Simulation summary

Within r2SCAN+D3(BJ), Mg3Pd6Ag2Au in C2/m is found to have a calculated band gap of 0.00 eV.
CuAl5 in Pmmm was studied in vdW-DF-cx, where its calculated band gap equals 0.00 eV.
cubic In2Ge2Te7 in Fd-3m was studied in HSE06, where its calculated band gap equals 0.00 eV.
orthorhombic Cs3KH3Br in Pmmm was studied in HSE06, where its calculated band gap equals 3.53 eV.
Within HSE06, cubic BeO in Pm-3n is found to have a calculated band gap of 7.01 eV. Experiment gives BeO (bromellite, P63mc) a band gap of 10.2 eV.
Sc2RuAl in Fm-3m (on the lattice of Sc2RuCo) was studied in SOGGA11, where its calculated band gap equals 0.00 eV.
Within LDA, orthorhombic TiWRhGa in Imm2 is found to have a calculated band gap of 0.00 eV.
orthorhombic NbTi2C2N in Amm2 was studied in HSE06, where its calculated band gap equals 0.00 eV.
Within LDA, rhombohedral MgS in R3m (on the lattice of MgSe) is found to have a calculated band gap of 2.68 eV.
cubic ScNiAs in F-43m (-1.5% biaxial strain in the (001) plane, other dimensions held) was studied in r²SCAN, where its calculated band gap equals 0.54 eV.
Within SCAN0, orthorhombic MgB2C2 in Pnnm is found to have a calculated band gap of 3.12 eV.
Within HISS, orthorhombic VW2C2N in Amm2 (on the lattice of NbW2C2N) is found to have a calculated band gap of 0.00 eV.
tetragonal In2GeO in I-42d was studied in r²SCAN, where its calculated band gap equals 0.00 eV.
trigonal TiP2O6F2 in P-3m1 was studied in r²SCAN, where its calculated band gap equals 2.86 eV.
Within DD-r2SCANH+SOC, monoclinic BiTeBr in P2_1/m is found to have a calculated band gap of 1.09 eV. As measured, BiTeBr (P3m1) has a band gap of 0.54 eV.
Within HSE06, orthorhombic Au2Al in Cmc2_1 is found to have a calculated band gap of 0.00 eV. In the lab, Au2Al (phase not stated) shows a band gap of 0 eV (metallic, no gap).
Within HSE06, monoclinic CsHgBrCl2 in P2_1/m is found to have a calculated band gap of 4.08 eV.
SnB2TiS6 in R-3 (+0.5% biaxial strain in the (0001) plane) was studied in HSE06, where its calculated band gap equals 1.03 eV.
orthorhombic ordered Hf1.5Zr0.5N in Amm2 (on the lattice of ZrTi3N2) was studied in HISS, where its calculated band gap equals 0.00 eV.
Within r2SCAN+rVV10, rhombohedral InTe in R-3m is found to have a calculated band gap of 0.60 eV. In experiments on InTe (tetragonal TlSe-type, I4/mcm), the band gap is 0.4 eV (77 K, scanning tunnelling spectroscopy).
orthorhombic Lu2Sc2S3O4 in Amm2 was studied in B1WC, where its calculated band gap equals 3.00 eV.
Within HSE06, NiAu3Al8 in Pm-3m is found to have a calculated band gap of 0.00 eV.
SrSnO3 in Cmcm (+1.6% uniaxial strain along [100]) was studied in HSE06, where its calculated band gap equals 3.94 eV. When unstrained SrSnO3 (Pnma) is measured, the band gap is 3.93 eV.
wurtzite-kesterite Cu2ZnSiS4 (+2.4% biaxial strain in the (100) plane) was studied in r2SCAN+D3(BJ), where its calculated band gap equals 2.05 eV. Experimentally, unstrained Cu2ZnSiS4 (α, orthorhombic) has a band gap of 3.04 eV.